| Crystal | Symmetry | Case | Theory | Volume [Å³/atom] | lab value |
|---|---|---|---|---|---|
| cubic rhenium(VI) oxide | Pm-3m | at a pressure of 12 GPa | SOGGA | 12.8 | ReO3 (Pm-3m) at ambient pressure: volume = 13.02 Å³/atom (diffraction) |
| PbSi7 | R3 | - | r²SCAN | 20.1 | - |